Simulation summary

Formula & Space group & System & experiment & Functional & Volume [Å³/atom] \\
\hline
GaBP2 & P3m1 & - & - & DFT (LDA) & 15.3 \\
B2 IrAl & Pm$\bar{3}$m & - & - & DFT-r2SCAN & 13.5 \\
hexagonal NbP & P$\bar{6}$m2 & - & - & PET-OMAD-S (machine-learned potential) & 15.5 \\
w-BN & P63mc & - & BN (F-43m): volume = 5.91 Å³/atom (diffraction) & SCAN & 5.9 \\
C15 ScAl$_{2}$ & - & - & - & DFT-r2SCAN & 18.0 \\
α-Li$_{2}$O & - & (001) plane strained biaxially by -2% & unstrained Li2O (Fm-3m): volume = 8.22 Å³/atom (diffraction) & DFT-PBEsol & 7.7 \\
TaNb2CN2 & P-6m2 & - & - & rVV10 & 11.4 \\
3C-SiC & - & - & volume = 10.35 Å³/atom (diffraction) & PET-OMat-S (machine-learned potential) & 10.5 \\
zincblende InP & - & (001) plane strained biaxially by -1.5% & unstrained InP (F-43m): volume = 25.27 Å³/atom (diffraction) & DFT (LDA) & 24.3 \\
CuAu-ordered GaAlAs2 & P-4m2 & -1.2% biaxial strain in the (110) plane & - & RPBE & 24.3 \\
rocksalt PbSe & Fm$\bar{3}$m & - & volume = 28.45 Å³/atom (120 K, diffraction) & SCAN & 29.1 \\
tetragonal MgF$_{2}$ & - & +2% strain applied along the [001] axis & unstrained MgF2 (P42/mnm): volume = 10.87 Å³/atom (diffraction) & PBEsol+D3 & 11.2 \\